Computed values

r²SCAN+U gives monoclinic Sr4MnO5 (space group C2) a net magnetization of 0.00 μB per atom.

GGA-PBE predicts that senarmontite (antimony(III) oxide) has a density of 5.00 g/cm^3, an energy relative to the most stable decomposition products of -82 meV/atom and a cohesive energy of 4.23 eV/atom. Measurements on it find a density of 5.5 g/cm³ (senarmontite, specific gravity of mineral). Measurements on Sb2O3 (phase not stated) find a cohesive energy of 4.14 eV per atom (heats of formation).

r²SCANh predicts that triclinic In2HfWO8 (space group P1) has a volume per atom of 11.8 Å^3/atom.

r²SCAN+rVV10 gives TlHg2GaTe4 (space group I-42m) a calculated Eg of 0.00 eV.

GGA-PBE gives orthorhombic Cs2Au3In (space group Pmma) a density of 8.34 g/cm^3, an energy relative to the most stable decomposition products of -7 meV/atom, a cohesive energy of 2.47 eV/atom and a density of states at the Fermi level of 0.101 per eV per atom.

r²SCAN+U gives monoclinic Ag5Ni2Sb2O10 (space group C2/m) a density of 6.68 g/cm^3 and an energy relative to the most stable decomposition products of 31 meV/atom.

HSE predicts that hexagonal LaHfSbO6 (space group P6322) has a calculated min. direct gap of 5.55 eV.

r²SCAN+U gives orthorhombic RbKMnCl5 (space group Pmmm) a maximum local magnetic moment of 3.77 Bohr magnetons, a μ_0M_s of 0.00 T and a FM stabilisation energy against the most favourable competing order of -58 meV per magnetic atom.

r²SCAN+rVV10 predicts that orthorhombic K2Pd3S4 (space group Fddd) has a volume per atom of 22.7 Å^3/atom.

r²SCAN+U gives rhombohedral CrMoCl6 (space group R3) a maximum local magnetic moment of 2.77 Bohr magnetons, a μ_0M_s of 0.00 T and a FM stabilisation energy against the most favourable competing order of -8 meV per magnetic atom.

r²SCAN predicts that hexagonal ErPt2B (space group P6222) has a density of 14.76 g/cm^3, an energy relative to the most stable decomposition products of -74 meV/atom and a density of states at the Fermi level of 0.19 per eV per atom.

r²SCAN+rVV10 gives rhombohedral lithium hexafluorobismuthate (space group R-3) a net magnetization of 0.00 μB per atom.

HSEsol predicts that orthorhombic Rb2CuTaS4 (space group Fddd) has an E_form of -1.22 eV/atom.

PET-OMat, quasi-harmonic to first order (on a structure that the potential relaxed and DFT didn't) predicts that monoclinic manganese dioxide (space group P2/m) has an orientationally averaged coefficient of linear thermal expansion α at 300 K from a machine-learned interatomic potential of 5.5 ppm/K, a mean linear thermal expansion coefficient from 300 to 1000 K predicted by a machine-learning potential of 7.5 ppm/K and a MLIP-predicted mode-averaged Gruneisen parameter at T = 300 K of 0.46. Experiment gives MnO2 (P42/mnm) a linear thermal expansion coefficient of 8.53 10⁻⁶/K (powder, 298 to 673 K, high-temperature in situ X-ray diffraction in air).

GGA-PBE predicts that monoclinic KSmGeSe4 (space group P21) has a volume per atom of 30.5 Å^3/atom. In experiments on KSmGeSe4 (P21), the volume is 28.80 Å³/atom (298 K, diffraction).

r²SCAN gives cubic Ir2MnAl (space group Pm-3m) a stabilization energy of the lowest collinear or noncollinear state relative to the ferromagnet of 59 meV per magnetic atom.

r²SCAN+U gives monoclinic LiCoFeO3 (space group C2/c) a net magnetization of 0.00 μB per atom.

r²SCAN predicts that hexagonal Lu2Os3Al (space group P63/mmc) (without spin polarization) has a density of 15.15 g/cm^3, a cohesive energy of 6.58 eV/atom and a density of states at the Fermi level of 0.87 per eV per atom.

r²SCAN+D4 predicts that trigonal YGaI (space group P-3m1) has an E_form of -1.22 eV/atom.

r²SCAN gives W4CrGaB2 (space group I4/mcm) a K0 of 290 GPa.

r²SCAN predicts that rhombohedral SrHfP2 (space group R-3m) has a net magnetization of 0.00 μB per atom.

HSE predicts that TlHfO2F (space group Pnma) has a calculated Eg of 2.61 eV.

PBEsol+DMFT at 600 K, paramagnetic predicts that trirutile Cr2WO6 has a largest unscreened (instantaneous) local moment along one axis within DMFT of 3.06 Bohr magnetons, a maximum single-axis long-lived local moment of the paramagnetic phase from DMFT of 2.9 Bohr magnetons and a paramagnetic bandgap Eg calculated with DMFT of 1.5 eV.

PBE, from the elastic constants gives GdPd2In (space group Fm-3m) a compressional wave speed in the polycrystal of 3.61 km s⁻¹, a vt (polycrystal) of 1.56 km s⁻¹ and a Debye temperature θD calculated from elastic constants of 193 K.